At the SG4 level, SnZnTe₂ [R3̄m, #166] (superlattice period 2 + 2) shows a formation energy per atom of -0.23 eV per atom.

At the MS0 level, Ti2Fe2Ni2GaAl [P-4m2] (remark: doubtful: it includes the strain energy of another functional's geometry) shows a formation energy per atom of -0.59 eV per atom.

At the MS2 level, VNbC₂ [P4/mmm, #123] (superlattice period 1 + 1) shows a formation energy per atom of -0.43 eV per atom.

At the LDA level, Cr2B [I4/mcm] (remark: doubtful: it includes the strain energy of another functional's geometry) shows a formation energy per atom of -0.38 eV per atom.

At the r²SCAN level, RhY [P6₃/mmc, #194] shows a formation energy per atom of -0.81 eV per atom. In the lab, RhY (Pm-3m) shows a formation enthalpy of -152 kJ/mol.

At the PBEsol level, CuCoWTi [Pm, #6] shows a formation energy per atom of 0.00 eV per atom.

At the PET-OMat-S (machine-learned potential) level, SnCu₃ [P6₃/mmc, #194] shows a formation energy per atom of -0.01 eV per atom. As measured, SnCu3 (orthorhombic Cu3Ti type, Pmmn) has a formation enthalpy of -32.8 kJ/mol.

At the PBEsol level, GaCu₃Ca₂ [R3̄m, #166] shows a formation energy per atom of -0.21 eV per atom.

At the PET-MAD-S 1.6 (machine-learned potential) level, AgYSi [P6₃/mmc, #194] shows a formation energy per atom of -0.61 eV per atom.

According to r²SCAN, Zn₂SnPbPBi₂Sb [P1, #1] (superlattice period 2 + 2) (remark: doubtful: it includes the strain energy of another functional's geometry) has a formation energy per atom of 0.00 eV per atom.

At the optB88-vdW level, WLaN₂ [P4/mmm, #123] (remark: doubtful: it includes the strain energy of another functional's geometry) shows a formation energy per atom of -1.30 eV per atom.

At the OFR2 level, Mo₆Nb₄TiTa [Cmmm, #65] (superlattice period 1 + 1) (remark: doubtful: it includes the strain energy of another functional's geometry) shows a formation energy per atom of -0.13 eV per atom.

At the PET-OMAD-S (machine-learned potential) level, AuCu₂Pt₂Ba [Cccm, #66] shows a formation energy per atom of -0.29 eV per atom.

According to PBEsol, Ni₂RuFeV₂Hf₂ [Pmm2, #25] (superlattice period 2 + 2) has a formation energy per atom of -0.27 eV per atom.

At the r²SCAN level, Ca₃Sr₃SeTeS₄ [P1, #1] (superlattice period 1 + 1) shows a formation energy per atom of -2.32 eV per atom.

According to PET-OMat-S (machine-learned potential), Nb₆GeSb [Pm3̄, #200] (superlattice period 1 + 1) has a formation energy per atom of -0.26 eV per atom.

According to MACE-MPA-0 (machine-learned potential), ZnGaPO [Pmc21] has a formation energy per atom of -0.89 eV per atom.

At the RPA@r2SCAN level, Pt2Al [I4/mmm] shows a formation energy per atom of -0.85 eV per atom. As measured, Pt2Al (Pmma) has a formation enthalpy of -264 kJ/mol (quoted from the de Boer 1988 and Pretorius 1991 compilations).

According to r2SCAN+D4, aluminium selenide [Imm2, #44] has a formation energy per atom of -0.99 eV per atom. When Al2Se3 (phase not stated) is measured, the formation enthalpy is -135 kcal/mol (298 K).

At the SevenNet-l3i5 (machine-learned potential) level, Ca4AgAuO6 [C2/m] (2 + 2 superlattice) shows a formation energy per atom of -1.96 eV per atom.

According to PBEsol, LaBrClI [P1̄, #2] (superlattice period 2 + 2) has a formation energy per atom of -2.16 eV per atom.

According to RPA@r2SCAN, C15 Co₂Nb has a formation energy per atom of -0.09 eV per atom. Measurements on it find a formation enthalpy of -13.7 kcal/mol (298 K).

According to LAK, Mg2YLuAu4Zn4 [P2/m] (1 + 1 superlattice) (remark: doubtful: it includes the strain energy of another functional's geometry) has a formation energy per atom of -0.52 eV per atom.

According to HSE06, ZnSrPF [P4/nmm, #129] has a formation energy per atom of -2.02 eV per atom.

According to r2SCAN+D3(BJ), Ti₂Zr₂TeSSe₆ [Pm, #6] (superlattice period 2 + 2) has a formation energy per atom of -1.38 eV per atom.

At the PBEsol level, AgRu₄MoNb₂ [P4/mmm, #123] shows a formation energy per atom of 0.02 eV per atom.

At the HSE06+D3(BJ) level, Zr2Sn2S5Se2Te [P3m1] (2 + 2 superlattice) (remark: doubtful: it includes the strain energy of another functional's geometry) shows a formation energy per atom of -1.04 eV per atom.

At the r²SCAN level, Ga₂Ni₄FeMn [P4/mmm, #123] shows a formation energy per atom of -0.33 eV per atom.

According to OFR2, ordered TaMo₁.₅W₁.₅ [Pmmm, #47] (superlattice period 1 + 1) (remark: doubtful: it includes the strain energy of another functional's geometry) has a formation energy per atom of -0.10 eV per atom.

According to r2SCAN+D3(BJ), VCaSrO₃ [P2/m, #10] (superlattice period 1 + 1) (remark: not the ground state; doubtful: it includes the strain energy of another functional's geometry) has a formation energy per atom of -2.76 eV per atom.

At the r²SCAN level, Ni₃PtFeMn [Pmmm, #47] (superlattice period 1 + 1) (remark: doubtful: it includes the strain energy of another functional's geometry) shows a formation energy per atom of -0.12 eV per atom.

According to BEEF-vdW, Nb₂SiC [P6₃/mmc, #194] has a formation energy per atom of -0.59 eV per atom.